DFT results

crystal & symmetry & system & method & remark & result & experiment \\
\hline
CClN & I4mm & - & rVV10 & without LO-TO splitting & highest Γ-point phonon frequency 2173 1/cm & CClN (Pmmn): highest zone-centre phonon = 2210 cm⁻¹ (polycrystal, 78 K, Raman) \\
hexagonal CoTi3Hf3Sb2 & P-62m, no. 189 & cell parameters taken from Hf3Zr3CoSb2 & PBEsol & - & B_0 87 GPa & - \\
rhombohedral NbTi3B4 & R-3m, no. 166 & - & PET-OMat-S (machine-learned potential) & - & lowest zone-centre optic mode frequency (negative when imaginary) 147.6 1/cm & - \\
orthorhombic AlNi5 & Pmmn, no. 59 & - & EAM (force field) & - & modulus of rigidity (Hill average) 60.43 GPa; Hill Young's modulus E_H 158.6 GPa; VRH Poisson's ratio 0.312; v_L (polycrystal) 5.381 km/s; transverse elastic wave velocity in the polycrystal 2.813 km/s; elastic Debye temperature θ_D 413.7 K & - \\
orthorhombic InBa2P2 & Cmc2_1, no. 36 & (001) biaxial strain, ε = +1% & SevenNet-0 (machine-learned potential) & doubtful: it relaxed to a cell whose proportions differ from the given one's by over 8% & volume 32.5 Å³/atom & - \\
rhombohedral Ag2CaLi2As2 & R-3m, no. 166 & under uniaxial strain of +1.5% in the [0001] direction & mBEEF & - & volume 19.0 Å³/atom & - \\
trigonal ordered AlTe0.5Se0.5 & P3m1, no. 156 & - & PET-OMat-S+D3(BJ) (machine-learned potential) & - & volume 27.3 Å³/atom & - \\
monoclinic Cr7Se8 & C2/m, no. 12 & - & r2SCAN & - & net magnetic moment μ 1.69 Bohr magnetons per atom & - \\